crystal  symmetry  case  method  computed band gap E_g [eV]  lab value
Bi2MnS4  -  freestanding sheet  DFT (LDA)  0.78  -
InBN2  P-4m2  +1.5% uniaxial strain along [110]  revTPSS  0.53  -
tetragonal InCuPt2  P4/mmm, #123  -2% strain applied along the [100] axis  DFT (PBE)  0.00  -
LuYAl2O6  Pmma  Pmma order with 67% unlike pairs  hybrid DFT (HSE06)  6.19  -
tetragonal AlSiGeTaO8  I-4m2, #119  -  DFT (LDA)  3.73  -
wurtzite magnesium telluride  -  +3% [1-100] uniaxial strain, lateral dimensions fixed  DFT (LDA)  2.08  unstrained MgTe (β, wurtzite, P63mc): band gap = 3.49 eV (direct)
trigonal Al3PAsSb  P3m1, #156  -  B3PW91  1.49  -
T′-praseodymium cuprate  -  -  DFT (r2SCAN)  0.00  -
tetragonal CdSbGaS4  I-4, #82  -  mBJ  1.32  -
cubic BTO  Pm-3m, #221  at the lattice parameters of PbTiO3  r²SCAN0  4.33  unstrained BaTiO3 (Pm-3m): band gap = 3.41 eV (thermal gap from high-temperature equilibrium conductivity (above 600 C), conductivity minimum vs PO2)
trigonal MgGe2WO5  P3m1, #156  -  HSEsol  0.00  -
antifluorite magnesium germanide  -  -  HSE06@PBE  0.53  band gap = 0.57 eV (CaF2 type, indirect, optical)
orthorhombic In2TeS  Ima2, #46  -  DFT (LDA)  0.00  -
trigonal Zn2MgO3  P3m1, #156  P3m1-ordered, unlike-pair fraction 33%  HSE06@PBE  2.97  Zn2MgO3 (alloy, P63mc): band gap = 3.99 eV (film, optical transmission)
Li6NBr3  Fm-3m  -  DFT (PBEsol)  2.19  -
tetragonal AgSrOF  P4/nmm, #129  -  PBE0@PBE  2.26  -
tetragonal lutetium niobate  I41/amd, #141  -  DFT (LDA)  3.95  -
antifluorite lithium telluride  Fm-3m, #225  -  GW (G₀W₀@PBEsol)  3.65  -
triclinic MoTe4Br  P-1, #2  external pressure of 4 GPa  r²SCAN+rVV10  0.68  -
cubic ZnMg2Li  Fm-3m, #225  -  WC  0.00  -
tetragonal K3Cl2Br  I4/mmm, #139  -  DFT (PBE)  4.66  -
monoclinic AlY6N7  C2/m, #12  -  HSEsol  1.26  -
hexagonal TaMo2NbS8  P-6m2, #187  external pressure of 2 GPa  GFN1-xTB (tight binding)  0.00  -
Cd4Se2STe  Pmm2  -1.5% uniaxial strain along [100]  HSE06@PBE  1.01  -